| Compound | Symmetry | Method | V/N [Å³/atom] | expt. |
|---|---|---|---|---|
| potassium tetraborate | No. 2 | GGA-PBE | 12.5 | volume 11.92 Å³/atom (diffraction) |
| zirconium triselenide | No. 11 | revPBE | 32.3 | volume 23.89 Å³/atom (diffraction) |